Experimentally, LaSi2 (I41/amd) has a superconducting temperature of 2.3 K (from the heat capacity). Calculations on LaSi2 [No. 191] with anisotropic Eliashberg theory in PBEsol yield a superconducting critical temperature Tc (anisotropic Migdal–Eliashberg) of 10.5 K.

With DFT-PBE, we obtain for Hf3GeO7 [No. 160] a formation enthalpy of -2.9 eV atom⁻¹.

Calculations on Rh3Tl2S2 [R-3m] with r²SCAN+rVV10 yield a formation enthalpy of -0.4 eV atom⁻¹.

Calculations on WSrBa2O6 [No. 14] with DFT-r2SCAN yield a density of 6.73 g/cc, a formation energy ΔEcp relative to the most competing phases of -37 meV atom⁻¹ and an atomization energy per atom of 6.08 eV atom⁻¹.

Calculations on K6Fe2Ge5As7 [Cm] with DFT-r2SCAN yield a density of 3.93 g/cc, a formation energy ΔEcp relative to the most competing phases of 57 meV atom⁻¹ and an atomization energy per atom of 3.06 eV atom⁻¹.

With DFT-r2SCAN, we obtain for BiMgNa [No. 129] a density of 4.91 g/cc and an atomization energy per atom of 2.22 eV atom⁻¹.

Calculations on SnPdNa [No. 121] with DFT-HSE06 yield a calculated band gap Eg of 0.0 eV.

Calculations on TiScSiP [No. 63] with DFT-r2SCAN yield a K0 of 120 GPa.

As measured, TlAgTe (Pnma) has a formation enthalpy of -63.59 kJ/mol (298 K, EMF). Calculations on TlAgTe [P4/nmm] with r²SCAN+rVV10 yield a formation enthalpy of -0.2 eV atom⁻¹.

Calculations on Rb3NiO2(O2)2 [C2/c] with r²SCAN+U yield a calculated Eg (direct) of 0.82 eV.

Calculations on CrZnF6 [No. 148] (element: Li) with r²SCAN+U yield a mean potential for lithium intercalation of 5.18 V and a theoretical specific capacity for lithium insertion of 112 mAh/g.

Calculations on Ba2CaB2O6 [No. 12] with DFT-PBE yield a net spin moment of 0.0 Bohr magnetons per atom.

With DFT-HSE06, we obtain for NaCs2SbF6 [No. 129] a calculated band gap Eg of 6.1 eV.

Calculations on HP3-SiS2 with DFT-r2SCAN yield a calculated band gap Eg of 3.5 eV.

With DFT-PBEsol, we obtain for Hf2ReMn [Fm-3m] a density of 15.19 g/cc and a total density of states (TDOS) at EF of 1.01 per eV per atom.

Calculations on BSF [No. 164] with rev-vdW-DF2 yield a volume per atom of 14 Å3/atom.